Computed values

Ca1 Sb4 Sr1 (space group #2) by PET-OMat-S (machine-learned potential) → mean atomic volume 30.9 A^3/atom
Ca1 In2 O4 (space group #63), under biaxial strain of +1.5% in the (100) plane by DFT-r2SCAN → mean atomic volume 12.9 A^3/atom
Ag2 In2 Mg1 Sr1 (space group #164) by PET-MAD-S 1.6 (machine-learned potential) → mean atomic volume 24.6 A^3/atom
chalcopyrite CuBSe2, under biaxial strain of -1.5% in the (100) plane by DFT-HSE06 → mean atomic volume 16.7 A^3/atom
AgCuGa2S2Te2 (space group C2) by SevenNet-l3i5 (machine-learned potential) → mean atomic volume 25.0 A^3/atom
Al1 Ga1 Mg1 O4 (space group #74) by PET-OMAD-S (machine-learned potential) → mean atomic volume 9.7 A^3/atom
F6 In1 K1 Na1 Rb1 (space group #216) by PBEsol+D3 → mean atomic volume 15.7 A^3/atom
Ge1 Se2 Sn1 (space group #123) by DFT-HSE06 → mean atomic volume 24.8 A^3/atom
Al4 Hf3 Zr5 (space group #8) by r²SCAN+D3(BJ) → mean atomic volume 20.5 A^3/atom
RePt8 (space group I4/mmm) by vdW-DF2 → mean atomic volume 17.1 A^3/atom
Ga1 N1 Sc3 (space group #221) by DFT-r2SCAN → mean atomic volume 16.7 A^3/atom
CrWMo2Pt8 (space group I4/mmm) by DFT-HSE06 → mean atomic volume 14.9 A^3/atom
Au1 Ca1 Sr1 Zn1 (space group #38) by DFT-PBEsol → mean atomic volume 27.1 A^3/atom
Mg1 Ti1 Zn1 (space group #129) by DFT (LDA) → mean atomic volume 16.6 A^3/atom
HP1-SiS2, pressure: 8 GPa by r²SCAN+D3(BJ) → mean atomic volume 18.4 A^3/atom [expt.: SiS2 (I-42d) at ambient pressure: volume 21.34 Å³/atom (diffraction)]
Cd2 Hg1 S1 Se2 (space group #8) by DFT-PBEsol → mean atomic volume 27.2 A^3/atom